1. CuPt4Ir3 (No. 123): HSE03 electronic density of states near the Fermi level (within about 0.2 eV) 0.947 states/eV per atom
2. ZnCu2Pt6 (No. 69), on the lattice of Au6Cu2Zn: HSE12s (remark: doubtful: it relaxed to a cell whose proportions differ from the given one's by over 8%) computed energy band gap 0.00 eV
3. FeBr2 (iron dibromide) (No. 12): HSE (remark: not the ground state) magnetic moment per atom 0.00 μB/atom; vs lab value: FeBr2 (P-3m1): saturation moment per atom 1.416 μB (in a saturating field, 4.2 K, magnetization above the metamagnetic transition at 3.15 T)
4. CO2 (carbon dioxide) (No. 15), at 6 GPa: HSE06+D3(BJ) computed Eg^dir 8.880 eV, hole effective mass (harmonic mean over directions) 2.350 m0
5. Sn2AgTe3 (No. 71): r²SCAN electronic density of states near the Fermi level (within about 0.2 eV) 0.376 states/eV per atom
6. WHf2SSe5 (Cm): rev-vdW-DF2 formation energy -1.01 eV atom⁻¹
7. β-gallium monoselenide, +2% uniaxial strain along [11-20]: rev-vdW-DF2 average volume per atom 25.3 Å³/atom; vs lab value: unstrained GaSe (P63/mmc): volume 24.24 Å³/atom (diffraction)
8. AlBNAs (No. 156), on the lattice of AlBNP: optB88-vdW electronic density of states near the Fermi level (within about 0.4 eV) 0.198 states/eV per atom
9. AgCuInGaSe4 (I-4), +3% biaxial strain in the (100) plane: HSE average volume per atom 25.5 Å³/atom
10. ordered Mg0.25Cd0.25Zn0.5O (No. 25): HSE computed Eg^dir 2.300 eV
11. LiAu3La4 (No. 25), on the lattice of La4Au3Zn: HSE computed energy band gap 0.00 eV
12. ordered In0.75Ga0.25P0.25Sb0.75 (No. 6): PET-MAD-S 1.6 (machine-learned potential) θD^el 224.5 K
13. Sn6Cu3Ag2Co (No. 156): AM05 computed energy band gap 0.00 eV
14. NiFe2Mn3 (No. 156): r²SCAN formation energy 0.13 eV atom⁻¹
15. Pd5Co3 (No. 123), +3% biaxial strain in the (001) plane: GGA-PBEsol ΔE vs. the undeformed cell 15.93 meV atom⁻¹, avg. in-plane stress (+ = tension) 5.747 GPa
16. NbMoRuNi (F-43m): r²SCAN electronic density of states near the Fermi level (within about 0.2 eV) 1.312 states/eV per atom, mean Fermi speed 2.292 10⁵ m/s
17. Ag2BaGeSe3S (No. 8), +1.5% biaxial strain in the (010) plane, other dimensions held: GGA-PBEsol computed energy band gap 0.00 eV
18. In3S4 (No. 227), +2% biaxial strain in the (001) plane: r²SCAN density 4.609 g cm⁻³, mean nearest-neighbour distance 2.594 Å, shortest bond length from S to its first coordination sphere 2.572 Å, largest S–ligand distance in the first coordination shell 2.695 Å, out-of-plane strain ε⊥ for the (001) orientation -3.015 %
19. WTeO6 (No. 65), -0.8% biaxial strain in the (100) plane: r²SCAN ΔE vs. the undeformed cell 3.246 meV atom⁻¹, avg. in-plane stress (+ = tension) -4.114 GPa
20. Au5Li (No. 10): MACE-MPA-0 (machine-learned potential) average volume per atom 17.4 Å³/atom
21. InScMgSiO6 (No. 146): mBJ computed energy band gap 5.36 eV
22. FeNiSb (P-62m): HSE (remark: not the ground state) computed energy band gap 0.00 eV
23. LaTaO4 (lanthanum orthotantalate) (No. 61), -2.4% biaxial strain in the (001) plane: r²SCAN electron effective mass m* 0.57 m0
24. PdHfSb (No. 189), -0.5% biaxial strain in the (0001) plane: r²SCAN a 6.945 Å, cell parameter along the c axis 4.173 Å, density 11.62 g cm⁻³, mean nearest-neighbour distance 2.720 Å, shortest bond length from Sb to its first coordination sphere 2.619 Å, largest Sb–ligand distance in the first coordination shell 2.954 Å